First-principles data

[LDA] Cu3Au-type MnNi₃, +2% uniaxial strain along [001] (remark: without LO-TO splitting): top optical phonon = 306 cm⁻¹
[MS1] KCd2InTe2Se2 [Fmm2]: mean electron mass = 0.13 electron masses
[HSE06] AuAlS₂ [I4/mcm]: volume = 19.6 Å³ per atom
[r²SCAN] ordered Ga₀.₈Al₀.₂As [R3m], on the lattice of Ga4AlP5: calculated band gap = 1.51 eV [measured: Ga0.8Al0.2As (alloy, F-43m): band gap = 1.76 eV (film, low temperature, -400 mV bias, photocurrent onset)]
[GGA-PBEsol] BSi₂Sb [I-42d]: energy of formation = 0.13 eV per atom
[r²SCAN] LuCoPO [P4/nmm], -1.5% biaxial strain in the (001) plane: lattice constant a = 3.715 Å, lattice constant c = 7.855 Å, density = 8.604 g/cm³, mean distance to the nearest neighbour = 2.175 Å, shortest distance from P to its first shell of neighbours = 2.181 Å, longest distance from P to its first shell of neighbours = 2.181 Å
[GGA-PBEsol] Ni₄AlGe₃ [Im-3m]: longitudinal speed of sound in a polycrystal = 4.971 km/s, transverse speed of sound in a polycrystal = 1.978 km/s, elastic Debye temperature = 289.7 K
[B3LYP+SOC] stannite Cu₂CdSiTe₄ [I-42m]: calculated smallest direct gap = 1.139 eV
[r²SCAN] NaLiTa₂S₄ [P-3m1]: lowest optical phonon at the zone centre (negative if imaginary) = 45.66 cm⁻¹
[LDA] TiO2-II [Pbcn], -0.5% biaxial strain in the (001) plane: volume = 9.8 Å³ per atom [measured: unstrained TiO2 (P42/mnm): volume = 10.39 Å³/atom (300 K, diffraction)]
[MS1] TaZnGe₂ [P4/mmm]: volume = 16.1 Å³ per atom
[r²SCAN] Y₃RuAl₃Sn₂ [P-62m]: volume = 21.9 Å³ per atom
[HSE06] La₃Rh₂In₃ [P-62m] (remark: doubtful: it includes the strain energy of another functional's geometry): energy of formation = -0.77 eV per atom
[r²SCAN] CsAsH2 [Cm] (remark: doubtful): hole mass (harmonic mean over directions) = 0.691 m_e
[GGA-PBEsol] Na₂HfCl₄Br₂ [I4/m]: volume = 28.2 Å³ per atom
[GGA-PBEsol] TiRuNi2 [P4/mmm]: density of states within about 0.2 eV of the Fermi level = 1.161 states/eV per atom, mean Fermi velocity = 2.427 10⁵ m/s, shear modulus (Hill average) = 105.2 GPa, Young's modulus (Hill average) = 274.4 GPa, elastic constant C11 = 312.7 GPa, elastic constant C12 = 206.4 GPa
[HSE06] ordered Si₀.₅Ge₀.₅ [Fmmm]: volume = 22.6 Å³ per atom
[r²SCAN+D3(BJ)] ordered Mg₀.₈₇₅Hg₀.₁₂₅O [Cmmm] (remark: doubtful: it includes the strain energy of another functional's geometry): energy of formation = -2.65 eV per atom
[GGA-PBEsol] Cs₄Ca₂Te₃S [Cm], +4.5% shear strain between [001] and [010]: calculated band gap = 2.23 eV
[r²SCAN+D3(BJ)-ATM] potassium metaaluminate [P6₃/mmc]: static permittivity = 8.9
[r²SCAN] CaCuAl₄Ge₂ [R-3m], on the lattice of CaAuAl4Ge2: lowest optical phonon at the zone centre (negative if imaginary) = 79.93 cm⁻¹
[r²SCAN] InGa₃P₃As [R3m], -0.5% biaxial strain in the (0001) plane: calculated smallest direct gap = 0.791 eV
[MS1] rhenium(VI) oxide [P4/mmm]: density of states within about 0.4 eV of the Fermi level = 0.217 states/eV per atom, energy relative to the Pm-3m structure = -3.26 meV/atom
[GGA-PBEsol] LiAgAl2Se3Te [P1]: calculated band gap = 1.87 eV